We ran GGA-PBE on Ce4AuCdCu2 (Pmmm) and found that its mean atomic volume is 23 A^3/atom.
We ran SevenNet-l3i5 (machine-learned potential) on cubic perovskite CaHfO3 (Pm-3m) and found that its mean atomic volume is 14 A^3/atom.
Experimentally, C (R-3m) has a volume of 8.74 Å³/atom (diffraction). When rhombohedral graphite (C) (R-3m starting geometry (form 1)) is calculated with r2SCAN+rVV10, the mean atomic volume is 9 A^3/atom.
We ran MACE-MPA-0 (machine-learned potential) on BaSrHf2O6 (Amm2) and found that its mean atomic volume is 15 A^3/atom.
We ran rigid-ion Morse (force field) on Zn4GeSiO8 (I-4) ([110] axis strained uniaxially by -1%) and found that its mean atomic volume is 12 A^3/atom.
We ran PET-MAD-S 1.6 (machine-learned potential) on Sc2GaN3 (P4/mmm) and found that its mean atomic volume is 11 A^3/atom.
We ran GGA-PBEsol on CaMg2AsBi (P3m1) and found that its mean atomic volume is 26 A^3/atom.
In experiments on PbFCl (P4/nmm), the volume is 20.32 Å³/atom (diffraction). When matlockite (PbFCl) is calculated with PET-OMat-S (machine-learned potential), the mean atomic volume is 21 A^3/atom.
When In3Ga4AlAs8 (Pm) (-1% biaxial strain parallel to (001)) is calculated with GGA-PBE, the mean atomic volume is 25 A^3/atom.
We ran r²SCAN on KSrZrNbO6 (P4/nmm) and found that its mean atomic volume is 14 A^3/atom.
When unstrained LiZnPS4 (I-4) is measured, the volume is 20.96 Å³/atom (diffraction). When LiZnPS4 (I-4) (-1.5% biaxial strain parallel to (001)) is calculated with GGA-PBEsol, the mean atomic volume is 21 A^3/atom.
We ran GGA-PBEsol on HgMn3S2Te2 (P3m1) and found that its mean atomic volume is 26 A^3/atom.